DFT results

LaAs3O9 [C2221] was studied in PBEsol, where its ρ equals 4.171 g/cm^3, its mean distance to the closest neighbouring atom equals 1.742 Å, its lattice parameter along the a axis equals 9.021 Å, its b equals 11.72 Å, its c-axis length equals 7.649 Å and its average distance from the As site to its 4 nearest neighbors equals 1.718 Å. Al5In3Sb8 [Cm] was studied in PBEsol, where its ρ equals 4.857 g/cm^3, its mean distance to the closest neighbouring atom equals 2.689 Å, its lattice parameter along the a axis equals 29.13 Å, its b equals 4.450 Å, its c-axis length equals 7.694 Å and its ∠(a, c) of the conventional cell equals 95.03 °. Within PBEsol, PtGe4Se3Te2 [R3m] is found to have a ρ of 7.416 g/cm^3, a mean distance to the closest neighbouring atom of 2.761 Å, a lattice parameter along the a axis of 4.003 Å, a c-axis length of 47.33 Å and an average distance from the Pt site to its 3 nearest neighbors of 2.658 Å. Within rev-vdW-DF2, Ti2Si3C3Sn2 [R3m] is found to have a ρ of 4.873 g/cm^3, a mean distance to the closest neighbouring atom of 2.111 Å, a lattice parameter along the a axis of 3.151 Å, a c-axis length of 53.92 Å and an average distance from the Ti site to the atoms in its nearest-neighbour shell of 2.647 Å. Al5PAs4 [I-4m2] was studied in PBE, where its ρ equals 3.364 g/cm^3, its mean distance to the closest neighbouring atom equals 2.456 Å, its lattice parameter along the a axis equals 4.023 Å, its c-axis length equals 28.39 Å and its average distance from the Al site to its 4 nearest neighbors equals 2.462 Å. AlSc2N3 [P-3m1] (P3m1-ordered, unlike-pair fraction 17%) was studied in PBEsol, where its ρ equals 4.308 g/cm^3, its mean distance to the closest neighbouring atom equals 2.160 Å, its lattice parameter along the a axis equals 3.069 Å and its c-axis length equals 15.01 Å. hexagonal lanthanum oxysulfide [P-3m1] was studied in PBEsol, where its ρ equals 5.915 g/cm^3, its mean distance to the closest neighbouring atom equals 2.520 Å, its lattice parameter along the a axis equals 4.016 Å, its c-axis length equals 6.871 Å and its average distance from the La site to its 4 nearest neighbors equals 2.402 Å. In the lab, it shows a density of 5.75 g/cm³ (hexagonal) and a = 4.051, c = 6.943 Å (A-type rare earth oxide). Within PBE, Zr2CaSrO6 [Cmmm] is found to have a ρ of 4.872 g/cm^3, a mean distance to the closest neighbouring atom of 2.192 Å, a lattice parameter along the a axis of 8.105 Å, a b of 8.174 Å, a c-axis length of 4.179 Å and a shortest Zr–X distance (X any atom) of 2.090 Å. Within PBEsol, defect pyrochlore W2CsO6 (biaxial ε_∥ = -1%, (001) plane) is found to have a ρ of 7.288 g/cm^3, a mean distance to the closest neighbouring atom of 2.064 Å, a distance from oxygen to the closest atom in its first coordination shell of 1.915 Å, a maximum first-shell bond length around oxygen of 1.926 Å and a strain perpendicular to the (001) plane of 0.707 %. Na4PtPdC4 [P-3m1] was studied in PBEsol, where its ρ equals 4.067 g/cm^3, its mean distance to the closest neighbouring atom equals 1.956 Å, its lattice parameter along the a axis equals 4.475 Å, its c-axis length equals 10.39 Å and its average distance from the Na site to its 9 nearest neighbors equals 2.914 Å. Within PBEsol, VLiO2 [P4/mmm] (remark: not the ground state) is found to have a ρ of 4.626 g/cm^3, a mean distance to the closest neighbouring atom of 1.928 Å, a lattice parameter along the a axis of 2.893 Å, a c-axis length of 3.856 Å and an average distance from the V site to its 6 nearest neighbors of 2.006 Å. When VLiO2 (R-3m) is measured, the density is 4.4 g/cm³. MgK2C2O6 [R-3m] was studied in PBEsol, where its ρ equals 2.806 g/cm^3, its mean distance to the closest neighbouring atom equals 1.626 Å, its lattice parameter along the a axis equals 5.153 Å, its c-axis length equals 17.18 Å and its average distance from the Mg site to its 6 nearest neighbors equals 2.091 Å. As measured, MgK2C2O6 (R-3m) has a density of 2.671 g/cm³ (single crystal) and a = 5.155, c = 17.31 Å (298 K, synchrotron powder XRD). VTi2NbSi4 [Pmm2] was studied in PBEsol, where its ρ equals 5.142 g/cm^3, its mean distance to the closest neighbouring atom equals 2.552 Å, its lattice parameter along the a axis equals 3.484 Å, its b equals 7.513 Å, its c-axis length equals 4.342 Å and its average distance from the Nb site to its 12 nearest neighbors equals 2.738 Å. Pb2Ba3O7 [I4/mmm] was studied in PBEsol, where its ρ equals 7.774 g/cm^3, its mean distance to the closest neighbouring atom equals 2.285 Å, its lattice parameter along the a axis equals 4.306 Å, its c-axis length equals 21.62 Å and its average distance from the Pb site to its 6 nearest neighbors equals 2.152 Å. Within PBEsol, rutile-type silica (at 4 GPa) is found to have a ρ of 4.286 g/cm^3, a mean distance to the closest neighbouring atom of 1.762 Å and a shortest Si–X distance (X any atom) of 1.762 Å. Experimentally, SiO2 (stishovite, P42/mnm) at ambient pressure has a density of 4.28 g/cm³ (ambient conditions). Within PBE, Hf5SiN8 [F-43m] is found to have a ρ of 9.809 g/cm^3, a mean distance to the closest neighbouring atom of 2.011 Å, a lattice parameter along the a axis of 8.876 Å and an average distance from the Hf site to the atoms in its nearest-neighbour shell of 2.178 Å. Within PBE+D3(BJ), VMoS3Se [P3m1] is found to have a ρ of 5.075 g/cm^3, a mean distance to the closest neighbouring atom of 2.389 Å, a lattice parameter along the a axis of 3.176 Å, a c-axis length of 12.07 Å and an average distance from the V site to its 6 nearest neighbors of 2.400 Å. Within PBE, zinc tin nitride [Pca21] is found to have a ρ of 6.260 g/cm^3, a mean distance to the closest neighbouring atom of 2.049 Å, a lattice parameter along the a axis of 5.900 Å, a b of 6.870 Å and a c-axis length of 5.552 Å. Within PBE, CsAu3AsCl [P3m1] is found to have a ρ of 6.935 g/cm^3, a mean distance to the closest neighbouring atom of 2.664 Å, a lattice parameter along the a axis of 6.114 Å, a c-axis length of 6.169 Å and an average distance from the As site to its 3 nearest neighbors of 2.415 Å. Sc3In5N8 [P222] was studied in PBEsol, where its ρ equals 5.678 g/cm^3, its mean distance to the closest neighbouring atom equals 2.114 Å, its lattice parameter along the a axis equals 4.900 Å, its b equals 4.955 Å and its c-axis length equals 9.889 Å. Within PBEsol, Be12Zr [I4/mmm] is found to have a ρ of 2.822 g/cm^3, a mean distance to the closest neighbouring atom of 2.182 Å and an average distance from the Zr site to its 20 nearest neighbors of 2.742 Å. Within PBE, Al2ZnP2I2 [Fmm2] (C2-ordered, unlike-pair fraction 100%) is found to have a ρ of 3.379 g/cm^3 and a mean distance to the closest neighbouring atom of 2.425 Å. Within PBEsol, Be3CdTe4 [Cm] is found to have a ρ of 5.408 g/cm^3, a mean distance to the closest neighbouring atom of 2.482 Å, a lattice parameter along the a axis of 15.33 Å, a b of 4.086 Å, a c-axis length of 7.159 Å and a ∠(a, c) of the conventional cell of 117.1 °. BiInGa2O6 [R3] was studied in PBE, where its ρ equals 7.473 g/cm^3, its mean distance to the closest neighbouring atom equals 2.047 Å, its lattice parameter along the a axis equals 5.412 Å, its c-axis length equals 14.69 Å and its average distance from the Bi site to its 6 nearest neighbors equals 2.401 Å.